First-principles data

In the lab, O2Si (P42/mnm) shows an optical gap of 8.75 eV (single crystal, 290 K, optical absorption threshold). PBE predicts that orthorhombic tridymite (O2Si) [C222_1, No. 20] has a theoretical smallest direct gap of 5.563 eV.